{"formula": "Ga3SeS", "sg": "P2/m, No. 10", "xc": "DFT (LDA)", "density of states N(E) averaged over approximately EF ± 0.2 eV [states/eV per atom]": 0.271}
{"formula": "Ru3Rh", "sg": "Pm-3m", "xc": "PET-OMAD-S (machine-learned potential)", "cell volume per atom [A^3/atom]": 13.4}
{"formula": "MgPdGa", "sg": "I4mm, No. 107", "xc": "DFT-PBEsol", "ρ(300 K) [μΩ·cm]": 11.4}
{"formula": "SiGe", "sg": "P-6m2, No. 187", "case": "strained +2.4% in shear between [0001] and [11-20]", "xc": "DFT (LDA)", "remark": "without LO-TO splitting", "ω_max(Γ) [cm^-1]": 464, "measured": "Si0.5Ge0.5 (diamond-type random alloy, Fd-3m): highest zone-centre phonon 490 cm⁻¹ (film, 300 K, Raman scattering)"}
{"formula": "Sn4S7Te", "sg": "Pm, No. 6", "xc": "rVV10", "lowest zone-center optical phonon frequency (negative if imaginary) [cm^-1]": 25.11}
{"formula": "InAl2GaO6", "sg": "Cm", "xc": "DFT (LDA)", "cell volume per atom [A^3/atom]": 10.5}
{"formula": "K2SnHfTe4", "sg": "P2/m, No. 10", "xc": "mBEEF", "enthalpy of formation [eV/atom]": -0.89}
{"formula": "Ba2Ni3Ga", "sg": "Pmm2, No. 25", "xc": "PET-OMat-S (machine-learned potential)", "lowest zone-center optical phonon frequency (negative if imaginary) [cm^-1]": 61.97}